[DFT-PBEsol] orthorhombic HfGeO4 (#65), (100) face, thickness t = 9.7 Å: γ_surf = 1.12 J m⁻²
[DFT-PBE] orthorhombic TiSi (#65): mean density of states in a window of roughly ±0.2 eV centred on E_F = 0.534 states/eV per atom
[DFT-r2SCAN] PtSn4-type IrSn4, (110) face, thickness t = 11.3 Å: mean density of states in a window of roughly ±0.2 eV centred on E_F = 0.356 states/eV per atom
[DFT-PBEsol] B2 YRh (#221): lattice constant a = 3.382 Å, density = 8.237 g/cc, avg. NN distance r_NN = 2.929 Å, min. internuclear distance = 2.929 Å; vs expt.: a = 3.407 Å (experimental lattice constant quoted from Seipler et al.)
[PBEsol+D3(BJ)] chalcopyrite CaGeN2, (110) face, thickness t = 7.7 Å: calculated band-gap energy = 2.02 eV
[DFT (LDA)] γ′-TaCo3, (111) face, thickness t = 6.2 Å: mean density of states in a window of roughly ±0.2 eV centred on E_F = 1.827 states/eV per atom
[HSE06@PBE] orthorhombic Sr2PdO3 (#71): calculated E_g (direct) = 2.299 eV
[DFT-PBEsol] hexagonal Ti (#191), (10-10) face, thickness t = 14.5 Å (remark: doubtful: it includes the strain energy of another functional's geometry): γ_surf = 2.56 J m⁻²; vs expt.: Ti (P63/mmc): mean surface energy 1.7 J/m²
[vdW-DF-C09] SrZnO2 (Pnma), (001) surface, 11.3 Å film (remark: doubtful: it includes the strain energy of another functional's geometry): γ_surf = 1.41 J m⁻²
[DFT-r2SCAN] FeB, (001)-oriented film, around 8 Å in thickness: magnetic moment per atom = 1.03 Bohr magnetons per atom
[MS2] ordered In0.25Al0.75, (0001)-oriented film, about 8 Å thick, with cadmium in place of the outermost indium: calculated band-gap energy = 0.00 eV
[SevenNet-l3i5 (machine-learned potential)] MnP-type NiSi (#62), (100) face, thickness t = 7.6 Å: γ_surf = 1.90 J m⁻²
[r2SCAN+rVV10] hexagonal BN (#187), two-dimensional crystal, N = 4 layers: calculated band-gap energy = 4.89 eV; vs expt.: BN (P-6m2): optical gap 5.83 eV (film, 1 layer, UV-vis absorption)
[DFT (LDA)] monoclinic Al5As2PSb2 (#5) (remark: doubtful: it includes the strain energy of another functional's geometry): formation energy referenced to the C2 phases of Al5As3Sb2 and Al5P3Sb2 = 0.697 meV atom⁻¹
[DFT-r2SCAN] trigonal InAl2Sb3 (#156), (11-20) face, thickness t = 6.7 Å: electron affinity χ = 4.68 eV
[DFT-PBE] C14 ZrMn2 (#194): magnetic moment per atom = 0.38 Bohr magnetons per atom
[DFT-PBEsol] orthorhombic NaMnH4 (#65), (010) face, thickness t = 6.8 Å: mean density of states in a window of roughly ±0.2 eV centred on E_F = 0.207 states/eV per atom, spin polarization around the Fermi energy = -69.84 %, largest on-site spin moment = 2.764 Bohr magnetons
[DFT (LDA)] TiPd2PtSi3Ge (Pm): mean density of states in a window of roughly ±0.4 eV centred on E_F = 0.535 states/eV per atom
[HSE06@PBE] Sb8TeS11, sheet (remark: doubtful): VBM depth below vacuum = 5.40 eV
[revPBE+D3(BJ)] KAuS (Cmcm), neutral S vacancy, 24-atom cell, from the pure elements (remark: doubtful: it includes the strain energy of another functional's geometry): ΔE_f = 3.02 eV
[DFT-PBEsol] monoclinic HfZrTiN3 (#5), carbon substitutional on nitrogen (CN) (site 3 of 3), 1 out of 15: substitutional energy = 1.77 eV
[BLYP] tetragonal Ga2S2Te (#109), neutral gallium vacancy (VGa), 30-site supercell (remark: doubtful: the moment doesn't fit the electron count, so bands are partly filled on this k-mesh): M_tot per cell = 0.736 Bohr magnetons, largest on-site spin moment = 0.265 Bohr magnetons
[SCC-DFTB (tight binding)] 4H hexagonal Ag, (0001) face, thickness t = 11.7 Å: calculated band-gap energy = 0.00 eV; vs expt.: bulk Ag (Fm-3m): band gap 0 eV (a metal, no gap)
[WC] orthorhombic ordered W0.5Mo0.5Si2 (#65), (100) face, thickness t = 9.0 Å: mean density of states in a window of roughly ±0.2 eV centred on E_F = 0.468 states/eV per atom
[DFT (LDA)] rhombohedral AgGaSbCl (#160), (11-20) face, thickness t = 8.7 Å: VBM depth below vacuum = 5.23 eV
[PBE+D3(BJ)] monoclinic ZnWO4 (#15), two-dimensional crystal, N = 2 layers: cleavage energy = 0.37 J m⁻²
[DFT-PBE] WMo3S8 (Pmm2), Bi substituting for Mo (site 2 of 3), 1 in 6: calculated energy gap between occupied and unoccupied states = 0.000 eV
[DFT-PBE] HfN (P63/mmc), (10-10) surface, 10.9 Å film: work function φ = 3.84 eV; vs expt.: HfN (Fm-3m): work function 3.7 eV
[DFT-PBE] CrB-type NiB, (001) face, thickness t = 10.4 Å (remark: doubtful: it includes the strain energy of another functional's geometry): γ_surf = 2.44 J m⁻²
[PBE0] trigonal Se: calculated widest gap in the density of states around E_F = 1.836 eV, calculated energy gap between occupied and unoccupied states = 1.836 eV; vs expt.: band gap 1.85 eV
[PBE+D3(BJ)] monoclinic NbW2S6 (#8): lattice constant a = 15.00 Å, unit-cell edge length b = 3.209 Å, lattice parameter c = 6.969 Å, density = 6.863 g/cc, avg. NN distance r_NN = 2.411 Å, β (conventional cell) = 109.6 deg
[revTPSS] Mg4SnSiO8 (F-43m), neutral Mg vacancy, 28-atom cell, from the pure elements (remark: doubtful: it includes the strain energy of another functional's geometry): ΔE_f = 8.73 eV